We ran optPBE-vdW on WCo$_{2}$Ni (space group I$\bar{4}$m2) (remark: doubtful: it includes the strain energy of another functional's geometry) and found that its formation energy is -0.03 eV per atom.
We ran SOGGA11 on Sr6ZrO8 (space group Fm-3m) and found that its formation energy is -2.43 eV per atom.
When the Hf$_\text{V}$ defect in D022 VPt$_{3}$ (1 in 9) is calculated with PBEsol+DMFT, the largest lasting moment of a d shell in the paramagnet is 0.642 μB and the largest instantaneous moment of a d shell is 1.971 μB.
We ran DFT (LDA) on a (11$\bar{2}$0) slab of FePt$_{2}$ (space group P6$_{3}$/mmc) (8.6 Å film) and found that its density of states within about 0.2 eV of the Fermi level is 1.008 states/eV per atom and its largest spin moment on one atom is 3.225 μB.
We ran DFT (LDA) on a (100) slab of CsSbF$_{4}$ (space group C2) (3.8 Å film) and found that its electron affinity is 3.11 eV.
When a film, in (010) orientation, of V$_{3}$W$_{3}$Cr$_{2}$ (about 8 Å thick ({110} on the underlying tetragonal axes), with Ta for the outermost V) is calculated with DFT-r2SCAN (remark: doubtful), the density of states within about 0.2 eV of the Fermi level is 0.773 states/eV per atom.
We ran r2SCAN+rVV10+SOC on the Cu$_\text{As}$[0] defect (3-fold site) in Sr$_{3}$Cu$_{2}$Zn$_{2}$As$_{4}$ (space group P$\bar{3}$m1) (33-atom cell) and found that its density of states within about 0.4 eV of the Fermi level is 0.190 states/eV per atom.
We ran PET-OMat-S (machine-learned potential) on Ta$_{4}$CrMn (space group Amm2) and found that its transverse speed of sound in a polycrystal is 2.060 km/s and its elastic Debye temperature is 275.0 K.
We ran DFT-HSE06 on the Ge$_\text{Sb}$ defect in Ba$_{2}$ScSbO$_{6}$ (space group Fm$\bar{3}$m) (1 in 4) and found that its theoretical widest gap near the Fermi level is 4.632 eV, its theoretical gap between filled and empty levels is 0.366 eV and its largest spin moment on one atom is 0.136 μB. Experimentally, undoped Ba2ScSbO6 (Fm-3m) has a band gap of 4.2 eV (powder, diffuse reflectance).
We ran DFT-r2SCAN on a (001) slab of CaMgAuAl (space group C2/m) (22.7 Å film) (remark: doubtful) and found that its density of states within about 0.2 eV of the Fermi level is 0.483 states/eV per atom.
When the Ag$_\text{Pt}$[0] defect in Pt$_{4}$Ag$_{5}$ (space group I4/mmm) (27-atom cell, Ag-rich) is calculated with PET-MAD-S 1.6 (machine-learned potential), the formation energy is -0.04 eV.
We ran r2SCAN+D3(BJ)-ATM on RbLiCdS$_{2}$ (space group C2/m) (remark: doubtful: it includes the strain energy of another functional's geometry) and found that its formation energy is -1.28 eV per atom.
When the Vac$_\text{I}$[0] defect in Tl$_{3}$SeI (space group P6$_{3}$/mmc) (30-atom cell) is calculated with DFT (LDA), the theoretical widest gap near the Fermi level is 0.910 eV and the theoretical gap between filled and empty levels is 0.000 eV.
When the Cu$_\text{i}$[0] defect in BaAlGeF (space group P4/nmm) (32-atom cell, from the pure elements) is calculated with PBEsol+D3(BJ) (remark: doubtful: it includes the strain energy of another functional's geometry), the formation energy is 1.33 eV.
When A-site-ordered spinel CuInCr$_{4}$S$_{8}$ is calculated with DFT-PBEsol (remark: doubtful: the moment doesn't fit the electron count, so bands are partly filled on this k-mesh), the density of states within about 0.4 eV of the Fermi level is 0.260 states/eV per atom, the spin polarisation near the Fermi level is 80.92 % and the largest spin moment on one atom is 2.742 μB. In experiments on it, the ordered moment is 2.54 μB (A-site ordered spinel (breathing pyrochlore), for Cr, 2 K, powder neutron diffraction).
When a neutral H interstitial in In3Ga4AlAs8 (space group Amm2) (32-atom cell, from the pure elements) is calculated with r2SCAN+D3(BJ) (remark: doubtful: it includes the strain energy of another functional's geometry), the formation energy is 1.64 eV.